YInSe2 (space group R-3m, No. 166); evGW0 from r²SCAN; lowest direct quasiparticle bandgap at the evGW₀ level: 2.65 eV
GeSeS (space group P2_1/c, No. 14); evGW0 from r²SCAN; lowest direct quasiparticle bandgap at the evGW₀ level: 3.83 eV
NZP-type CsHf2(PO4)3; evGW0 from r²SCAN; lowest direct quasiparticle bandgap at the evGW₀ level: 8.98 eV
ordered Ba0.5Ca0.5O2 (space group P4/mmm, No. 123); evGW0 from r²SCAN; lowest direct quasiparticle bandgap at the evGW₀ level: 5.90 eV
CaTi5O11 (space group P2_1/c, No. 14); evGW0 from r²SCAN; lowest direct quasiparticle bandgap at the evGW₀ level: 4.94 eV
chalcopyrite MgSiAs2 (space group I-42d); evGW0 from r²SCAN; lowest direct quasiparticle bandgap at the evGW₀ level: 2.18 eV [experimental value: band gap 1.83 eV]
Li4Ge2Si3O12 (space group R-3c, No. 167); evGW0 from r²SCAN; lowest direct quasiparticle bandgap at the evGW₀ level: 7.92 eV
stibioclaudetite (SbAsO3) (space group P21/c); evGW0 from r²SCAN; lowest direct quasiparticle bandgap at the evGW₀ level: 5.57 eV